First-principles data

According to PBE+D3, monoclinic Al2GaInO6 (Cm) (under uniaxial strain of -1% in the [100] direction) (remark: doubtful) has a hole mass (harmonic mean over directions) of 0.905 m_e.
According to DFT (PBEsol), antifluorite K2Se (Fm-3m) (+3% biaxial strain in the (001) plane, other dimensions held) has a mean distance to the nearest neighbour of 3.365 Å, a shortest distance from Se to its first shell of neighbours of 3.365 Å and a longest distance from Se to its first shell of neighbours of 3.365 Å.
At the DFT (r2SCAN) level, WS2 (P21/c) (remark: doubtful: it includes the strain energy of another functional's geometry) shows an energy relative to the P42/mnm structure of -112.3 meV/atom.
According to PET-OMAD-S (machine-learned potential), hexagonal ZnSe (P6_3mc) (with the lattice vectors of ZnS) has a bulk modulus of 122 GPa. When unstrained ZnSe (F-43m) is measured, the bulk modulus is 62.4 GPa.
According to rev-vdW-DF2, W4SeTe7 (P3m1) (+1% biaxial strain in the (0001) plane) has a strain normal to the (0001) plane of -0.485 %.
At the PBE+D3(BJ) level, monoclinic HfSSe (Pm) shows a lattice constant a of 6.325 Å, a lattice constant b of 3.659 Å, a lattice constant c of 11.88 Å, a density of 6.992 g/cm³, a mean distance to the nearest neighbour of 2.576 Å and a β of the conventional cell of 90.15 °.
According to GFN1-xTB (tight binding), Al3PAs2 (P3m1) (on the lattice of Ga3PAs2) has an elastic constant C44 of 23.80 GPa, a Poisson's ratio (Hill average) of 0.243, a longitudinal speed of sound in a polycrystal of 4.987 km/s, a transverse speed of sound in a polycrystal of 2.906 km/s and an elastic Debye temperature of 335.1 K.
According to PW91, monoclinic In2Sc5N7 (C2/m) (C2/m-ordered, unlike-pair fraction 33%) (remark: doubtful: it includes the strain energy of another functional's geometry) has an energy relative to the C2/m order with 38% unlike pairs of 0.245 meV/atom.
According to DFT (PBEsol), orthorhombic TaScO4 (Cmc2_1) (under 10 GPa) has a volume of 12 Å³/atom.
At the revPBE level, trigonal MoNbN2 (P-3m1) (+3% isotropic strain within the (0001) plane) shows a density of states within about 0.2 eV of the Fermi level of 0.491 states/eV per atom.
At the PBE+D3(BJ) level, hexagonal MoWS4 (P-6m2) shows a volume of 17 Å³/atom.
According to PET-OMAD-S+D3(BJ) (machine-learned potential), trigonal PtSnS4 (P-3m1) (+2% isotropic strain within the (0001) plane) (remark: doubtful: it relaxed to a cell whose proportions differ from the given one's by over 8%) has an energy relative to the unstrained cell of 6.756 meV/atom and a mean in-plane stress, positive in tension of 3.041 GPa.
At the DFT (PBE) level, rhombohedral AsAlO3 (R3m) (under 3 GPa) shows a volume of 11 Å³/atom.
At the PET-OMat-S (machine-learned potential) level, orthorhombic In4CuAg3 (Pmm2) (+0.75% isotropic strain within the (001) plane) shows an energy relative to the unstrained cell of 0.546 meV/atom and a mean in-plane stress, positive in tension of 0.564 GPa.
According to DFT (PBE), In3AlO6 (R3) (-1.2% biaxial strain in the (0001) plane) (remark: doubtful) has a hole mass (harmonic mean over directions) of 1.601 m_e.
According to RPBE, rhombohedral LiNaSb2F12 (R-3m) (+1.6% isotropic strain within the (10-10) plane) has an energy relative to the unstrained cell of 0.900 meV/atom and a mean in-plane stress, positive in tension of 0.474 GPa.
According to PW91, orthorhombic ZnHgCdTe3 (Imm2) has a calculated band gap of 0.4 eV.
At the DFT (PBE) level, NaCl-type ZnTe (remark: doubtful) shows a density of 6.704 g/cm³, a mean distance to the nearest neighbour of 2.881 Å, a lattice constant a of 5.761 Å and a mean distance from the Zn site to its 6 nearest neighbours of 2.881 Å. When ZnTe (F-43m) is measured, the density is 5.636 g/cm³ (300 K).
At the DFT (r2SCAN) level, trigonal AlScBN3 (P3m1) shows a density of 3.384 g/cm³, a mean distance to the nearest neighbour of 1.762 Å, a lattice constant a of 3.053 Å, a lattice constant c of 7.585 Å and a mean distance from the Sc site to its 4 nearest neighbours of 2.023 Å.
At the DFT-LDA level, IrCu (P-6m2) (remark: without LO-TO splitting) shows a highest zone-center phonon of 256 cm-1.
At the DFT (r2SCAN) level, monoclinic SnZnN2 (Cm) shows a volume of 14 Å³/atom.
At the DFT (PBEsol) level, trigonal GaInP2 (P3m1) (-4.5% isotropic strain within the (0001) plane) shows a lowest optical phonon at the zone centre (negative if imaginary) of 40.52 cm⁻¹.
At the PET-OMAD-S (machine-learned potential) level, cubic Co2CaSe4 (Fd-3m) shows a bulk modulus of 78 GPa.
According to DFT-LDA, hexagonal SnS2 (P6_3/mmc) (remark: doubtful) has a density of states within about 0.2 eV of the Fermi level of 0.208 states/eV per atom.
According to DFT (PBE), rhombohedral AlInAsSb (R3m) has a lattice constant a of 4.395 Å, a lattice constant c of 21.41 Å, a density of 4.709 g/cm³ and a mean distance to the nearest neighbour of 2.585 Å.
According to SevenNet-0 (machine-learned potential), HfWN (P31m) (+0.8% biaxial strain in the (11-20) plane) has an energy relative to the unstrained cell of 1.711 meV/atom and a mean in-plane stress, positive in tension of 2.476 GPa.
According to DFT (PBE), cubic FePt3 (Pm-3m) (with the lattice vectors of Ni3Fe) has a mean distance to the nearest neighbour of 2.506 Å and a mean distance from the Pt site to its 12 nearest neighbours of 2.506 Å.
At the r2SCAN+SOC level, Th2AsN2 (I4/mmm) (at 2 GPa) shows a density of states within about 0.2 eV of the Fermi level of 0.509 states/eV per atom.
At the DFT (PBE) level, tetragonal Ni3Co3Fe2 (P-4m2) (remark: doubtful: it includes the strain energy of another functional's geometry) shows a formation energy of 0.0 eV/atom.
According to EAM (force field), dhcp Al (P6_3/mmc) (applied [1-100]–[11-20] shear of +0.75%) has an energy relative to the unstrained cell of 0.104 meV/atom and a shear stress of 0.264 GPa.
According to MACE-MPA-0 (machine-learned potential), orthorhombic Ga2BAs3 (Imm2) (-2% isotropic strain within the (010) plane) has an energy relative to the unstrained cell of 7.040 meV/atom and a mean in-plane stress, positive in tension of -2.825 GPa.
At the DFT-LDA level, LaAlGa2O6 (R3) shows a hole mass (harmonic mean over directions) of 2.027 m_e.